{"formula": "PbGa", "sg": "R-3m", "xc": "SCAN", "average DOS within approximately ±0.2 eV of the Fermi level [states/eV per atom]": 0.432, "⟨vF⟩ [10⁵ m/s]": 13.01}
{"formula": "tetragonal Hf2Cd", "sg": "No. 139", "xc": "PBE", "average DOS within approximately ±0.2 eV of the Fermi level [states/eV per atom]": 0.607, "⟨vF⟩ [10⁵ m/s]": 3.623}
{"formula": "AlCl3", "sg": "C2/m", "xc": "r²SCAN+D3(BJ)-ATM", "lowest zone-center optical phonon frequency (negative if imaginary) [cm⁻¹]": 119.0, "average ε∞": 2.950, "orientationally averaged refractive index in the long-wavelength limit": 1.718, "experiment": "refractive index = 1.56 (at 589 nm)"}
{"formula": "rhombohedral RhPt", "sg": "No. 166", "case": "-1.5% equibiaxial strain in (10-10)", "xc": "PBE", "average DOS within approximately ±0.2 eV of the Fermi level [states/eV per atom]": 1.734, "⟨vF⟩ [10⁵ m/s]": 4.174, "strain energy [meV/atom]": 8.370, "mean biaxial stress (tension positive) [GPa]": -6.353}
{"formula": "orthorhombic PdIn2Zn", "sg": "No. 25", "case": "lattice fixed to that of PdCd2Zn", "xc": "revPBE", "calculated electronic band gap [eV]": 0.00}
{"formula": "orthorhombic Sr3ZrSn2O9", "sg": "No. 65", "case": "+1% equibiaxial strain in (010)", "xc": "PBEsol", "remark": "doubtful", "reciprocal of the direction-averaged inverse hole effective mass [mₑ]": 1.127}
{"formula": "rhombohedral Ba3YNiO6", "sg": "No. 167", "xc": "r2SCAN", "max. atomic spin moment ms [μ_B]": 1.080}
{"formula": "trigonal ordered Cd0.5Hg0.5Se", "sg": "No. 156", "xc": "HSE06", "calculated electronic band gap [eV]": 0.58}
{"formula": "tetragonal LiGaO2", "sg": "No. 99", "xc": "rev-vdW-DF2", "average volume per atom [Å³ per atom]": 13.6, "experiment": "LiGaO2 (Pna21): volume = 10.75 Å³/atom (diffraction)"}
{"formula": "trigonal ordered MgSe0.75Te0.25", "sg": "No. 156", "case": "uniaxial strain ε = -0.8% along [1-100]", "xc": "revPBE", "calculated minimum direct energy gap [eV]": 1.823}
{"formula": "cubic Na2PbCuBr6", "sg": "No. 225", "xc": "r2SCAN", "density [g/cc]": 4.134, "mean nearest-neighbour distance [angstrom]": 2.847, "length of lattice vector a [angstrom]": 10.86, "mean distance between the sodium site and the 12 closest atoms [angstrom]": 3.841}
{"formula": "TaNb", "sg": "Pm-3m", "case": "on the lattice of TaW", "xc": "PBEsol", "bulk modulus K [GPa]": 245}
{"formula": "monoclinic ordered Ta0.5Nb0.5P", "sg": "No. 7", "case": "+2% equibiaxial strain in (001)", "xc": "PBEsol", "strain energy [meV/atom]": 14.76, "mean biaxial stress (tension positive) [GPa]": 7.640}
{"formula": "tetragonal ordered MgS0.25Te0.75", "sg": "No. 115", "case": "+1.5% equibiaxial strain in (001)", "xc": "r2SCAN", "calculated minimum direct energy gap [eV]": 2.768}
{"formula": "tetragonal ordered Hf0.5Ti0.5N", "sg": "No. 123", "xc": "PBEsol", "bulk modulus K [GPa]": 291}
{"formula": "monoclinic CoCl2", "sg": "No. 12", "xc": "rev-vdW-DF2", "remark": "not the ground state", "mean distance between the cobalt site and the 6 closest atoms [angstrom]": 2.415}
{"formula": "trigonal ordered Ga0.5Al0.5N", "sg": "No. 156", "case": "P3m1 ordering, 25% unlike pairs", "xc": "HSE06", "calculated electronic band gap [eV]": 3.89}
{"formula": "β-TaNO", "sg": "No. 14", "case": "uniaxial strain ε = +1.5% along [100]", "xc": "LDA", "electron band mass [mₑ]": 0.90}
{"formula": "NaCl-type CsBr", "xc": "PBEsol", "average volume per atom [Å³ per atom]": 46.4}
{"formula": "trigonal ordered ZnSe0.5Te0.5", "sg": "No. 156", "xc": "PBEsol", "length of lattice vector a [angstrom]": 4.135, "c-axis lattice parameter [angstrom]": 6.796, "density [g/cc]": 5.566, "mean nearest-neighbour distance [angstrom]": 2.491}
{"formula": "LaSbIn2O6", "sg": "R32", "xc": "PBEsol", "density [g/cc]": 7.092, "mean nearest-neighbour distance [angstrom]": 2.168, "length of lattice vector a [angstrom]": 5.830, "c-axis lattice parameter [angstrom]": 13.99, "mean distance between the antimony site and the 3 closest atoms [angstrom]": 2.209}
{"formula": "NaInGeS4", "sg": "P63", "case": "at 4 GPa", "xc": "PET-OMAD-S (machine-learned potential)", "average volume per atom [Å³ per atom]": 25.4}
{"formula": "Hf4AuAgAl6", "sg": "C2/m", "case": "+2% biaxial strain in the (001) plane", "xc": "PBEsol", "mean biaxial stress (tension positive) [GPa]": 5.245}
{"formula": "ScInAlN3", "sg": "P3m1", "case": "+1.5% uniaxial strain along [11-20], other dimensions held", "xc": "PBEsol", "reciprocal of the direction-averaged inverse hole effective mass [mₑ]": 0.751, "strain energy [meV/atom]": 2.960, "tension-positive uniaxial stress [GPa]": 5.774}